First-principles data

HSE06 run on fluorite-type SrCl2 (space group Fm-3m), started as Pbcn finished: calculated bandgap energy = 6.76 eV [lab value: band gap = 7.5 eV (Cl K and L2)]